Calculated properties

| formula | symmetry | system | functional | remark | result | measured |
|---|---|---|---|---|---|---|
| LiMg2Tl | Fm-3m | - | r2SCAN meta-GGA | - | intraband plasma energy at the r2SCAN level 4.05 eV; 300 K resistivity of 8-nm-wide square nanowires calculated with the r²SCAN functional 61.5 μΩ·cm; phonon contribution to the resistivity at 77 K (Ziman formula, r2SCAN meta-GGA) 5.84 μΩ·cm; r2SCAN phonon-limited TCR at room temperature 0.35 % per K; r2SCAN Drude scattering time τ at room temperature 10.2 fs; maximum-to-minimum directional resistivity ratio from the r²SCAN functional 1 | - |
| Rb2AgInF6 | Fm-3m | - | HSE06 hybrid DFT | - | calculated smallest direct band-gap energy E_g,dir 3.90 eV; volumetric mass density 4.60 g/cc; energy above the convex hull of competing phases -15 meV per atom | - |
| PbSbO2Br | Cmcm | - | r²SCAN+rVV10 | - | CBM effective mass 0.32 m_e | - |
| KTl3F4 | P4mm | - | vdW-DF-cx | - | volumetric mass density 7.25 g/cc; energy above the convex hull of competing phases 17 meV per atom | - |
| K2Dy4Cu4S9 | C2/m | - | r2SCAN meta-GGA | - | cell volume per atom 21.1 Å³/atom | volume = 21.20 Å³/atom (diffraction) |
| Tl2SnO3 | Pnma | - | r²SCAN+rVV10 | - | net magnetization 0.00 μ_B/atom | - |
| KAlP2O7 | P2_1/c | - | r²SCAN+rVV10 | - | formation energy -2.76 eV per atom | - |
| Hg3Te2F2 | I213 | - | r²SCAN+rVV10 | - | net magnetization 0.00 μ_B/atom | - |
| TlBaLaCl6 | P-6 | - | r²SCAN+rVV10 | - | cell volume per atom 27.0 Å³/atom | - |
| V2BeC2 | R-3m | - | r2SCAN meta-GGA | - | cell volume per atom 8.8 Å³/atom | - |
| antiperovskite Mn3AgN | Pm-3m | - | r2SCAN meta-GGA | - | net magnetization 2.19 μ_B/atom | - |
| LiMo3Se3 | P6_3/m | - | r2SCAN meta-GGA | - | zero-field quadrupolar resonance frequency ν_NQR for Li-7 0.093 MHz; quadrupole coupling constant C_Q of ⁷Li 0.185 MHz | - |
| Pd5IrTe4 | C2 | - | r²SCAN+rVV10 | - | volumetric mass density 9.80 g/cc; energy above the convex hull of competing phases 52 meV per atom; cohesion energy 4.29 eV per atom; density of states at the Fermi level 0.36 per eV per atom | - |
| In2SiF6 | Fm-3m | - | r²SCAN+rVV10 | - | volumetric mass density 4.26 g/cc; energy above the convex hull of competing phases 27 meV per atom; cohesion energy 4.47 eV per atom | - |
| CaSi(BO3)2 | R-3 | - | HSE06 hybrid DFT | without LO-TO splitting | highest optical phonon frequency at Γ 1285 cm-1 | - |
| RbMo2SbO8 | Pcca | - | r²SCAN+rVV10 | - | pressure dependence of the mean index of refraction d⟨n⟩/dP 52.92 10⁻³ per GPa; max. stress optical coefficient (SOC) 70.88 per TPa; highest AO figure of merit for longitudinal acoustic waves 291.9 10⁻¹⁵ s³/kg; largest Brillouin scattering figure of merit n⁷p²/ρv 3436.6 10⁻⁹ m² s/kg | - |
| rhombohedral perovskite CsGeI3 | - | - | GLLB-SC | - | calculated minimum direct gap minus fundamental gap from GLLB-SC 0.00 eV | - |
| Sr2Ca2SnSe5 | C2 | - | r2SCAN meta-GGA | - | cell volume per atom 28.6 Å³/atom | - |
| Li4SrBi2 | P63/mmc | temperature: 600, bands: hse06 | Boltzmann transport at a constant relaxation time (r²SCAN's bands fitted to HSE06's, with spin-orbit coupling) | - | undoped Seebeck coefficient at 600 K 50 uV/K | - |
| ScGeS | P4/nmm | - | r2SCAN meta-GGA | - | cell volume per atom 18.2 Å³/atom | - |
| MnP-type VAs | - | nonmagnetic calculation | r2SCAN meta-GGA | - | cell volume per atom 15.2 Å³/atom | - |
| IrSnAs | F-43m | - | r2SCAN meta-GGA | - | formation energy -0.15 eV per atom | - |
| HfOS | R-3m | - | HSE06 hybrid DFT | - | calculated smallest direct band-gap energy E_g,dir 3.79 eV | - |
| CsInSeCl2 | Pnma | - | r²SCAN+rVV10 | - | cell volume per atom 32.4 Å³/atom | - |